First-principles data

tantalum titanium germanide (Ta₂Ti₃Ge) (space group No. 166) by r²SCAN => c-axis resistivity–mean free path product 14.31 10⁻¹⁶ Ω m²
HfTiSi₂O₈ (space group No. 21), -2.25% axial strain in the [010] direction by DD-PBE0 => calculated direct gap E_g,dir 4.778 eV
RbCaH₂F (space group No. 123), -0.8% axial strain in the [100] direction by DSH => calculated energy band gap 6.15 eV
calcium indium lead bromide (CaIn₂PbBr₆) (space group No. 146), -3% axial strain in the [0001] direction by HSE => calculated energy band gap 3.70 eV
Na₂CaGeCl₆ (space group No. 146) by LDA (remark: doubtful) => electron band mass 1.41 m₀
ZnZr₃ intermetallic (space group No. 25) by MS1 => mean carrier speed at the Fermi energy 2.212 10⁵ m/s
L12 TiNi₃ (space group No. 221) by BEEF-vdW (remark: without LO-TO splitting) => ω_max(Γ) 266 1/cm
strontium aluminum oxide (SrAl₂O₄) (space group No. 11) by AM05 => calculated energy band gap 4.84 eV; vs measured: SrAl2O4 (P21): band gap 6.5 eV